formula  symmetry  system  theory  remark  result  experiment
Pb3ZrTi2O9  Pmm2, #25  (001) plane strained biaxially by -1%  DFT-PBE  doubtful: it relaxed to a cell whose proportions differ from the given one's by over 8%  electron effective mass 1.33 electron masses  -
Gd5V2B7  Cmmm, #65  -  PBE+U  -  lattice constant a 8.457 Å; lattice constant b 15.01 Å; lattice constant c 3.702 Å  -
wurtzite ZnS  -  -  HSE06@PBE  -  calculated smallest direct gap 3.458 eV  band gap 3.91 eV (2H, 2 K, gap at Gamma)
Na3AsS4  I-43m, #217  lattice fixed to that of Na3PS4  GW (G0W0 from PBE)  -  calculated smallest direct gap 3.031 eV  -
LiZnP  F-43m, #216  -  DFT-PBEsol  -  shear modulus (Hill average) 55.02 GPa; Young's modulus (Hill average) 130.9 GPa; elastic constant C11 135.3 GPa; elastic constant C12 37.79 GPa; elastic constant C44 59.64 GPa  -
LuAgH2F2  R3m  -  PBE+D3(BJ)  doubtful  electron effective mass 0.53 electron masses  -
InVC2  P3m1, #156  -2% axial strain in the [0001] direction  DFT-PBE  -  mean transverse strain 0.471 %  -
Y3Sc2GaN6  P3m1, #156  -  DFT-PBE  -  calculated smallest direct gap 0.917 eV  -
Ag2GaAlS4  Aem2  -  r2SCAN+rVV10  -  formation energy -0.8 eV per atom  -
Na2CoSnO4  C2/m, #12  -  DFT-PBE  -  magnetic moment 0.4 μB per atom  -
Fe13Ni3  P4/mmm, #123  -  DFT-PBE  -  formation energy 0.0 eV per atom  -
Zr2CN  R-3m, #166  -  LAK  doubtful: it includes the strain energy of another functional's geometry  formation energy -1.5 eV per atom  -
Al3PAs2  P3m1  at 1 GPa  DFT-PBEsol  -  change in volume -1.258 %  -
Zr2Fe3Ga  P6_3/mmc, #194  (10-10) plane strained biaxially by +1.6%  DFT-PBEsol  -  volume 15 Å³ per atom  -
Ti3Ta3Ru4Cu2  P-3m1, #164  (0001) plane strained biaxially by +2.4%  r2SCAN+rVV10  doubtful: the average over energy may be far from the value at the Fermi level itself, and can even change the other way  density of states within about 0.4 eV of the Fermi level 0.544 states/eV per atom  -
rutile MgF2  -  -  GW (G0W0 from PBE)  -  calculated smallest direct gap 11.05 eV  band gap 12.4 eV (reflectance)
RbK2CrF6  Fm-3m, #225  -  PBE+U  -  magnetic moment 0.3 μB per atom  -
AlB3N4  Pmm2, #25  at 1.5 GPa  GLLB-SC  -  calculated band gap 4.6 eV  -
Cd3S2Se  P2/m, #10  (001) plane strained biaxially by -1.6%  DFT-PBEsol  -  volume 20 Å³ per atom  -
W2ReO9  P-3m1, #164  -  DFT-PBEsol  -  volume 14 Å³ per atom  -
MoSTe  R3m, #160  -  DFT (LDA)  -  bulk modulus 66 GPa  -
Cu2Cr2PAs  P4mm, #99  under +1.8% shear between [110] and [001]  DFT (LDA)  -  magnetic moment 0.0 μB per atom  -
InAl2P3  P3m1  -  GFN1-xTB (tight binding)  -  elastic constant C44 27.36 GPa; Poisson's ratio (Hill average) 0.305; Vickers hardness (empirical estimate) 4.710 GPa; longitudinal speed of sound in a polycrystal 5.950 km/s; transverse speed of sound in a polycrystal 3.154 km/s; elastic Debye temperature 368.5 K  -
LuGaO3  P3m1, #156  (0001) plane strained biaxially by -2.4%  MACE-MPA-0+D3(BJ) (machine-learned potential)  -  volume 12 Å³ per atom  -
PbSrZr2O6  Amm2  -  WC  doubtful: it includes the strain energy of another functional's geometry  energy relative to the Cmmm structure 11.99 meV/atom  -
gamma-TiH  P4_2/mmc, #131  (001) plane strained biaxially by -1.2%  WC  doubtful: the k-mesh, or the interpolation on it, may be too coarse  density of states within about 0.2 eV of the Fermi level 0.578 states/eV per atom  -
Zn4Ga2O7  P6_3/mmc, #194  -0.75% axial strain in the [11-20] direction  DFT-PBEsol  -  lattice constant a 3.204 Å; lattice constant c 32.98 Å; density 5.844 g/cm³; mean distance to the nearest neighbour 1.954 Å; shortest distance from Ga to its first shell of neighbours 1.844 Å; longest distance from Ga to its first shell of neighbours 2.090 Å  -
beta-GaSe  P6_3/mmc, #194  at 1.5 GPa  PBE+D3(BJ)  doubtful  electron effective mass 0.32 electron masses  GaSe (hexagonal, P63/mmc) at ambient pressure: electron mass 1.6 m_e (along c)
MoVS4  -  nanosheet, -0.8% in-plane uniaxial strain perpendicular to the shortest lattice vector  PW91  -  calculated band gap 0.0 eV  -
TiNiAl2  I4/mmm, #139  +3% axial strain in the [001] direction  MEAM (force field)  doubtful: it relaxed to a cell whose proportions differ from the given one's by over 8%  energy relative to the unstrained cell 1.591 meV/atom; uniaxial stress, positive in tension 0.983 GPa  -
L10 AuAg  -  (100) plane strained biaxially by +1%  EAM (force field)  without LO-TO splitting  highest zone-center phonon 152 cm⁻¹  -
Zn2Cd2Se3Te  P3m1, #156  -  SevenNet-0 (machine-learned potential)  -  elastic constant C44 12.01 GPa; Poisson's ratio (Hill average) 0.357; longitudinal speed of sound in a polycrystal 3.474 km/s; transverse speed of sound in a polycrystal 1.637 km/s; elastic Debye temperature 180.2 K  -